First-principles data

## Pd-Al compound Pd5Al3 (Pbam)
RPBE results
DOS within ~0.4 eV of E_F: 0.324 states/eV per atom

## Sn (Fm-3m)
LDA results
remark: doubtful
DOS within ~0.4 eV of E_F: 0.602 states/eV per atom

## MoTaSe3Te (P3m1), Mo_i⁰ defect, 24-site supercell
r2SCAN+rVV10 results
DOS within ~0.4 eV of E_F: 0.447 states/eV per atom

## Li2RhPtGa4 (R-3m)
GGA-PBE results
DOS within ~0.4 eV of E_F: 0.330 states/eV per atom

## NbVCN (P3m1), Pb_Nb defect, 25% Pb doping
GGA-PBEsol results
DOS within ~0.4 eV of E_F: 0.504 states/eV per atom

## C16 FeZr2, Zr_i⁰ defect, 24-site supercell
r2SCAN+SOC results
DOS within ~0.4 eV of E_F: 0.948 states/eV per atom

## Hf-Zr compound Hf3Zr (Pmm2), Nb_Zr defect, 25% Nb doping
WC results
DOS within ~0.4 eV of E_F: 1.020 states/eV per atom

## Cr2Te3 (R-3)
LAK results
DOS within ~0.4 eV of E_F: 0.231 states/eV per atom
electron spin polarization in an energy window around E_F: 72.78 %
highest spin moment of any atom: 3.422 μ_B
experimental value: Cr2Te3 (trigonal, Cr-deficient NiAs-type, P-31c): ordered moment 2.6 μB (for Cr, neutron diffraction)

## MoSiC2 (P-4m2), Nb substituting for Mo, 1 in 8
GGA-PBE results
DOS within ~0.4 eV of E_F: 0.632 states/eV per atom

## Si2CGe (P3m1)
RPBE results
DOS within ~0.4 eV of E_F: 0.228 states/eV per atom

## Cu2Sb (copper antimonide) (P4/nmm)
r²SCAN results
DOS within ~0.4 eV of E_F: 0.273 states/eV per atom

## VTi2CN2 (P-3m1)
GGA-PBE results
remark: doubtful
DOS within ~0.4 eV of E_F: 0.488 states/eV per atom

## GaIn3N3As (Pm)
GGA-PBEsol results
DOS within ~0.4 eV of E_F: 0.116 states/eV per atom

## honeycomb IrNa2O3, substitutional Bi on the Ir site, Bi doping level: 16.7%
LDA results
DOS within ~0.4 eV of E_F: 0.458 states/eV per atom
electron spin polarization in an energy window around E_F: -23.43 %
total spin moment m_s of the cell: 3.474 μ_B
highest spin moment of any atom: 0.534 μ_B

## Co3Ag3Sb2 (cobalt silver antimonide) (P4mm), Sn_Sb defect (13-fold site), 12.5% Sn doping
GGA-PBEsol results
DOS within ~0.4 eV of E_F: 0.892 states/eV per atom
electron spin polarization in an energy window around E_F: -43.38 %
total spin moment m_s of the cell: 14.51 μ_B
highest spin moment of any atom: 1.557 μ_B

## EuB6 (europium boride) (Pm-3m)
GGA-PBEsol results
DOS within ~0.4 eV of E_F: 1.004 states/eV per atom
electron spin polarization in an energy window around E_F: 95.21 %
highest spin moment of any atom: 6.480 μ_B